Sn3PO4F3 in R3 by PBE → average volume per atom 18.9 A^3/atom; vs expt.: volume = 17.34 Å³/atom (diffraction)
covellite CuS in P63/mmc by PET-MAD-S 1.6 (machine-learned potential) → average volume per atom 16.8 A^3/atom; vs expt.: volume = 17.01 Å³/atom (diffraction)